Simulation summary

Compound  Symmetry  Case  measured  Theory  Remark  Result
monoclinic Cd7Mg8PbS8Se8  Cm  -  -  HSEsol  -  computed E_gap with SO coupling 2.00 eV; density ρ 4.21 g/cm^3; decomposition energy ΔEd (compound minus competing phases) 95 meV/atom
orthorhombic BTaW  Cmcm  -  -  RPBE  -  *CO adsorption energy ΔE from RPBE -1.093 eV
rhombohedral HfMgO3  R-3  -  -  HSE06 hybrid DFT  -  computed smallest direct band-gap energy Eg,dir 6.77 eV; computed E_gap with SO coupling 6.72 eV
ZrFeCo  Imma  -  -  r2SCAN meta-GGA  -  magnetic moment 0.93 μ_B/atom
BiSnSe2I  Pnma  (001) surface  -  r2SCAN+rVV10  -  E_surf 0.16 J m-2
monoclinic Fe2Zn5(31-1)  C2/m  -  -  r2SCAN meta-GGA  on (31−1), next to Fe  r²SCAN barrier height Eb for dissociative chemisorption of gaseous CH4 1.158 eV; ETS(CH4 dissociation, r²SCAN) 1.16 eV
Sc2GeTe4  C2/m  Ge on Sc's site  -  the study of a defect (r2SCAN+rVV10, against HSE06's band edges)  -  formation energy of the defect with the Fermi level at mid-gap, under growth conditions that favour it -0.04 eV; ΔHf of the defect at EF = E_VBM + Eg/2 on its energetically preferred site, in its most favorable growth limit -0.04 eV
tetragonal AlAuS4Zn2  I-42m  -  -  r2SCAN, of the electrons alone, at long wavelengths  -  refractive index 2.465; birefringence 0.052
Al4GeO8  C2/m  interstitial Ni  -  r2SCAN, against HSE06's band edges  -  donor level below the CBM 0.74 eV; energy of the defect's acceptor level (E_VBM = 0) 5.22 eV; distance of the deepest charge transition level from the closer band edge 2.62 eV
CaTi2O4-type Cr2MgO4  -  -  bulk modulus 185.4 GPa (with its pressure derivative fixed at 4, by x-ray diffraction under pressure)  r2SCAN+U  -  compression modulus 202 GPa
cubic ReW3  Pm-3n  -  -  r2SCAN meta-GGA  -  magnetic moment 0.00 μ_B/atom
tetragonal ordered Cd0.25Zn0.75Te(001)  I-42m  -  -  r2SCAN+rVV10  -  E_surf 0.51 J m-2